Simulation summary

| compound | space group | system | functional | remark | result | experimental value |
|---|---|---|---|---|---|---|
| MgZn2Te3 | Cc | Se substituting for Te (site 3 of 3), 1 in 18 | PBE0 | - | calculated maximum gap around the Fermi energy 3.080 eV; calculated HOMO-LUMO gap 3.080 eV | - |
| ZrBaO3 | I4/mcm, #140 | strontium substitutional on zirconium, 1 in every 8 substituted | HISS | doubtful: the cell isn't fully relaxed | calculated maximum gap around the Fermi energy 4.439 eV; calculated HOMO-LUMO gap 0.086 eV; total spin magnetic moment of the cell 2 Bohr magnetons; highest spin magnetic moment among all atomic sites 0.383 Bohr magnetons | undoped ZrBaO3 (cubic perovskite, Pm-3m): band gap = 5.3 eV |
| Zn3Hg2Se2S2Te | Pm, #6 | - | PBEsol | - | mixing enthalpy with respect to R3m Hg2Zn3Se4Te and R3m Hg2Zn3S4Te 3.416 meV/atom | - |
| Ga2PdY3Mg3 | P31m, #157 | neutral yttrium vacancy, pure-element reservoirs, 27-atom supercell | r2SCAN | - | ΔE_f 3.58 eV | - |
| Ta2Zr | P63/mmc, #194 | (10-10) face, 9.6 Å slab | r2SCAN+D3(BJ) | - | surface energy σ 2.46 J/m² | - |
| TiSr3O5 | I4/mcm, #140 | sodium substitutional on strontium (10-fold site), 1 in every 12 substituted | BLYP | doubtful: it includes the strain energy of another functional's geometry | substitutional energy 3.52 eV | - |
| Rb2KRhF6 | Fm-3m | (110) surface, 6.3 Å film | HSE06 | - | surface energy σ 0.31 J/m² | - |
| Al2MgSrSi2 | P-3m1, #164 | - | vdW-DF2 | - | volume per atom 22.0 A^3/atom | - |
| Ba2MgAs2 | Cmc21 | - | HSE06 | - | volume per atom 32.7 A^3/atom | - |
| Al4Pt3TiY2 | P-4m2, #115 | neutral aluminum antisite on the platinum site (8-fold site), pure-element reservoirs, 30-atom supercell | PET-MAD-S 1.6 (machine-learned potential) | - | ΔE_f 1.57 eV | - |
| Al4CuPdCa2 | Amm2, #38 | neutral palladium vacancy, periodic cell with 32 atoms | AM05 | - | DOS within ~0.4 eV of E_F 0.404 states/eV per atom | - |
| Mo2WTaSe8 | Imm2, #44 | aluminum substitutional on molybdenum, 1 in every 4 substituted | r2SCAN+D3(BJ) | - | cell parameter a 3.377 Å; unit-cell edge length b 25.69 Å; c-axis lattice parameter 5.852 Å; mean distance between the dopant and its 6 nearest neighbours 2.545 Å; atomic volume change ΔΩ/Ω_0 1.596 % | - |
| HfTlSe2Cl | P21/m, #11 | (001) face, 8.5 Å slab | r2SCAN+rVV10 | - | calculated electronic band gap 1.49 eV | - |
| C | P6/mmm, #191 | atomically thin sheet, 1 layer thick | r2SCAN+rVV10 | doubtful | work function 4.28 eV | C (graphene, P63/mmc): work function = 4.5 eV (monolayer, UPS) |
| Mg2LaSnGe | I4mm | (100) surface, 6.6 Å film | PBEsol | doubtful | DOS within ~0.2 eV of E_F 0.867 states/eV per atom | - |
| La4As3Se | P2/c, #13 | neutral arsenic vacancy (site 2 of 3), periodic cell with 32 atoms | r2SCAN | - | average outward relaxation of the first-neighbor shell around the defect 0.050 Å; greatest distance moved by any host atom 0.056 Å | - |
| RuLa5Te4 | I4/m, #87 | (001) face, 12.8 Å slab | HSE06 | - | DOS within ~0.2 eV of E_F 0.407 states/eV per atom | - |
| LuSb5TeO12 | P1 | - | HSE06+D3 | - | volume per atom 15.0 A^3/atom | - |
| NiIrSe4 | C2/m, #12 | - | PBEsol+DMFT | - | long-time d-shell moment in the paramagnet (maximum over sites) 0.053 Bohr magnetons; largest unscreened (instantaneous) d-shell local moment 1.082 Bohr magnetons; QP mass enhancement 1.053 | - |
| CsHIF7 | P-1, #2 | - | HSE06 | - | calculated E_g (direct) 6.633 eV | - |
| CdI2 | - | neutral iodine vacancy in a sheet, I-rich environment, 36 atoms per supercell | LDA | doubtful: it includes the strain energy of another functional's geometry | ΔE_f 2.96 eV | - |
| VBa2Se4 | P21/m, #11 | - | vdW-DF2 | - | DOS within ~0.4 eV of E_F 0.393 states/eV per atom; spin polarization around the Fermi energy 95.27 %; highest spin magnetic moment among all atomic sites 0.952 Bohr magnetons | - |
| CdHgSeTe | P3m1 | Cl substituting for Se (site 1 of 3), 1 in 9 | PBEsol | doubtful: the moment doesn't fit the electron count, so bands are partly filled on this k-mesh | total spin magnetic moment of the cell 0.504 Bohr magnetons; highest spin magnetic moment among all atomic sites 0.039 Bohr magnetons | - |
| SnNa2GeF4Br2 | Pm, #6 | - | r2SCAN | - | E_f -2.14 eV per atom | - |
| SnRh2Ca2SiN2 | P21/m, #11 | - | r2SCAN | - | DOS within ~0.4 eV of E_F 0.216 states/eV per atom | - |
| AuAg4Al | Cmmm | - | EAM (force field) | doubtful: it relaxed to a cell whose proportions differ from the given one's by over 8% | frequency of the lowest Γ-point optical mode (negative values denote imaginary frequencies) 83.21 cm⁻¹ | - |
| RuZn4Cd2 | I4/mmm | - | PET-OMat-S (machine-learned potential) | - | G_Hill 42.82 GPa; Hill-averaged Young's modulus 111.3 GPa; highest Gamma-point phonon wavenumber of the calculated cell 223.6 cm⁻¹; mixing enthalpy with respect to Fm-3m RuZn6 and Fm-3m RuCd6 64.72 meV/atom; ν_VRH 0.300; speed of sound (longitudinal, polycrystalline) 4.333 km s⁻¹ | - |
| Cd4MgS3Te2 | I-4m2, #119 | (100) face, 8.6 Å slab | r2SCAN | - | conduction band minimum below the vacuum level 3.97 eV | - |
| SnPd5TeSe | Cmmm, #65 | - | r2SCAN+D3(BJ) | - | average distance between Se and its 4 nearest neighbours 2.501 Å | - |
| ReTl2Br6 | C2/m, #12 | selenium substitutional on bromine (site 1 of 2), 1 in every 24 substituted | DD-r2SCANH | not the ground state; doubtful | calculated maximum gap around the Fermi energy 1.602 eV | - |
| RuTiSi | Pnma, #62 | (100) face, 6.0 Å slab | r2SCAN | - | calculated electronic band gap 0.00 eV | - |
| Au2ScYGe2 | P3m1, #156 | nickel substitutional on gold (7-fold site), 1 in every 8 substituted | r2SCAN | - | cell parameter a 4.333 Å; c-axis lattice parameter 7.165 Å; mean distance between the dopant and its 7 nearest neighbours 2.575 Å; atomic volume change ΔΩ/Ω_0 -1.776 % | - |